Computed values

Ca2InSbN4 (Pmn21) by the RPA on the volume (on r2SCAN's orbitals) -> V0 (RPA) 16.58 Å³ per atom
chalcopyrite AlAgTe2 by r²SCAN -> mass per unit volume 5.27 g/cm3, energy relative to competing phases -46 meV/atom, cohesive energy 3.19 eV atom⁻¹
TiCoRuAl (F-43m) by r²SCAN -> mass per unit volume 7.53 g/cm3, energy relative to competing phases -24 meV/atom, cohesive energy 5.57 eV atom⁻¹
Al4CO4 (Cmc21) by r2SCAN+rVV10 -> V/N 12.3 Å³ per atom; vs measured: volume = 12.46 Å³/atom (diffraction)
huntite CaMg3C4O12 by r2SCAN+rVV10 -> modulus of elasticity in shear 48 GPa, E 125 GPa
Al8Mn4Pr (I4/mmm) by r²SCAN -> V/N 16.0 Å³ per atom
K3BAs2 (C2/c) by r²SCAN -> V/N 31.1 Å³ per atom
Al2TaTi3C2 (P3m1) by r²SCAN -> formation energy per atom -0.76 eV atom⁻¹
Ni3Zn (I4/mmm), (001) surface by r²SCAN -> surface energy σ 2.19 J/m2
AuRbTe (Pmma) by r2SCAN+rVV10 -> net spin moment 0.00 μ_B/atom
TlLiCl2 (Cmcm) by r2SCAN+rVV10 -> modulus of elasticity in shear 8 GPa, E 21 GPa
ordered CuIn0.5Ga0.5S2 (I-4), light: lamp, lifetime: 1, gap: HSE06, bands: semilocal by AMSET (on r2SCAN's bands) -> electron mobility (μe) of the cell's absorber 710.1 cm²/(V s), hole mobility μp in the solar cell 31.1 cm²/(V s)
MoBa2O5 (P1) by HSE -> calculated energy gap 3.91 eV
Ti5Si4 (Pnma) by r²SCAN -> net spin moment 0.00 μ_B/atom
AlK2H5 (P4/mmm) by r²SCAN -> net spin moment 0.00 μ_B/atom
BaLaMgRuO6 (R3) by r2SCAN+rVV10 -> V/N 12.5 Å³ per atom
AlCoF5 (Immm) by PBE0 -> site magnetic moment (max.) 2.62 μB, magnetization 0.00 T, lowest energy among non-FM spin configurations, referenced to FM -2 meV per magnetic atom
Se2I2 (Aea2) by r2SCAN+rVV10 -> formation energy per atom 0.01 eV atom⁻¹
CoH6C4O6 (P21/c) by r2SCAN+rVV10 -> formation energy per atom -0.83 eV atom⁻¹
GdScO3 (Pnma), (121) surface by r²SCAN -> IP 6.31 eV
beta-Li2SO4 (P21/c) by diffusion Monte Carlo on cohesion (with LDA's fixed nodes, against r2SCAN) -> diffusion Monte Carlo correction to the cohesive energy -0.04 eV atom⁻¹
chalcopyrite SnBeP2 by HSE -> calculated energy gap 1.64 eV
BiGeTe3 (P-31m), (0001) surface plane by r2SCAN+rVV10 -> surface energy σ 0.14 J/m2
CoSc3C4 (Immm), (112) surface plane by r²SCAN -> work function φ 3.30 eV
KSbO3-type Ru3Bi3O11, (100) surface plane by r²SCAN -> surface energy σ 0.87 J/m2
Zr2VMn3 (P63/mmc) by r²SCAN -> formation energy per atom -0.16 eV atom⁻¹
Mo2MgLa4O12 (R-3), double counting: following, bands: pbesol, kelvin: 600 by PBEsol+DMFT at 600 K -> relative DMFT spectral weight of the magnetic ions at the poorer gap edge (taken as 0 for no gap or a gap set by a wide band) 0.00 %
CdP2 (Pna21) by the RPA on formation and cohesion (on r2SCAN's orbitals) -> RPA cohesive energy 2.71 eV atom⁻¹, formation energy from exact exchange plus RPA correlation (EXX+RPA) -0.15 eV atom⁻¹
MoPd8 (I4/mmm) by r²SCAN -> formation energy per atom -0.09 eV atom⁻¹
ZnBeSi2P4 (I-4), (102) surface plane by r2SCAN+rVV10 -> surface energy σ 1.27 J/m2
α-MnB2O4 by r2SCAN+U -> site magnetic moment (max.) 4.22 μB, magnetization 0.00 T, lowest energy among non-FM spin configurations, referenced to FM -8 meV per magnetic atom
Pt2LaSi (Cmcm), (110) surface plane by r²SCAN -> surface energy σ 1.23 J/m2